First-principles data

At the r2SCAN+rVV10 level, KLi₂F₃ in I4/mmm shows a static dielectric constant of 7.3.
According to hybrid DFT (HSE06), ZrIrBi in F4̄3m has a theoretical direct gap Eg^dir of 0.98 eV.
At the DFT (r2SCAN) level, NaPd₃H₂ in Cmmm shows a net magnetic moment μ of 0.00 Bohr magnetons per atom.
According to r2SCAN+rVV10, CsNa₂As in Pmmn has an enthalpy of formation of -0.52 eV/atom.
At the DFT (r2SCAN) level, BiHg₂BeF₇ in P1 shows a D_calc of 7.40 g/cc, a signed distance to the hull of all other phases (positive above) of 28 meV/atom and an E_coh of 3.57 eV/atom.
At the DFT (r2SCAN) level, SrIr₂As₂ in I4/mmm shows a cell volume per atom of 20.2 Å³/atom.
According to DFT (r2SCAN), CaZnAl in Pnma has an enthalpy of formation of -0.34 eV/atom.
At the DFT (r2SCAN) level, yttrium platinum borocarbide in I4/mmm shows a D_calc of 11.05 g/cc, a signed distance to the hull of all other phases (positive above) of 62 meV/atom, an E_coh of 6.61 eV/atom and a density of states at the Fermi level of 0.37 per eV per atom.
According to an independent-particle absorption spectrum with spin-orbit coupling (r2SCAN, with HSE06's shift), SnSbSF3 in P1 (gap: HSE06, wavelength: 589, thickness: 500) has a theoretical energy of the absorption threshold above the fundamental gap, including spin–orbit interaction of 0.19 eV, a refractive index at 589 nm including spin-orbit coupling of 2.17 and a double refraction at a wavelength of 589 nm with spin-orbit effects included of 0.225.
At the DFT (r2SCAN) level, In₂O₂(CO₃) in Cm shows a theoretical energy band gap of 2.60 eV.
According to DFT (r2SCAN), BaCaAl2Si2 in P-6m2 has a D_calc of 3.22 g/cc, a signed distance to the hull of all other phases (positive above) of 0 meV/atom, an E_coh of 3.90 eV/atom and a density of states at the Fermi level of 0.35 per eV per atom.
According to r2SCAN+rVV10, lead(II) iodide in C2/m has an enthalpy of formation of -0.72 eV/atom. In experiments on PbI2 (P-3m1), the formation enthalpy is -175.5 kJ/mol (standard enthalpy quoted from a thermochemical table).
According to r2SCAN+rVV10, copper(I) chloride in I4̄ has a D_calc of 4.19 g/cc, a signed distance to the hull of all other phases (positive above) of 96 meV/atom and an E_coh of 3.26 eV/atom. When CuCl (F-43m) is measured, the cohesive energy is 143 kcal/mol. When CuCl (cubic, F-43m) is measured, the density is 4.14 g/cm³ (298 K).
According to DFT (r2SCAN), ThHg₃ in Fm3̄m has an enthalpy of formation of -0.26 eV/atom.
According to DFT (r2SCAN), CsRb₂Au₃As₂ in R3̄m has an electronic dielectric constant of 7.27.
According to r2SCAN, from the Fermi surface, Ca₃Rh₂Ge₃ in Cmcm has a direction-averaged plasma frequency of 2.83 eV.
At the hybrid DFT (HSE06) level, CsNaBe₂Cl₆ in P1 shows a theoretical direct gap Eg^dir of 7.24 eV.
According to hybrid DFT (HSE06), Rb2SnBr2Cl2 in I4/mmm has a theoretical energy band gap of 1.91 eV.
According to DFT (r2SCAN), cesium cyanate in Ima2 has an enthalpy of formation of -1.09 eV/atom.
According to hybrid DFT (HSE06), Nb₂Pt₃Se₈ in Pbam has a theoretical direct gap Eg^dir of 1.10 eV, a theoretical fundamental gap including spin–orbit effects of 1.00 eV, a D_calc of 7.67 g/cc and a signed distance to the hull of all other phases (positive above) of -64 meV/atom.
According to r2SCAN+rVV10, ZrO(C₄O₄) in P4/m has a D_calc of 2.49 g/cc, a signed distance to the hull of all other phases (positive above) of 375 meV/atom and an E_coh of 6.49 eV/atom.
At the r2SCAN+rVV10 level, TlC₂O₂ in Fmm2 shows a cell volume per atom of 16.5 Å³/atom.
According to hybrid DFT (HSE06), niobium oxynitride in I4₁md has a theoretical direct gap Eg^dir of 2.48 eV. In the lab, NbON (P21/c) shows a band gap of 2.1 eV (film).
According to r2SCAN+rVV10, Na₄Mg₄Bi₃Sb in P4mm has a net magnetic moment μ of 0.00 Bohr magnetons per atom.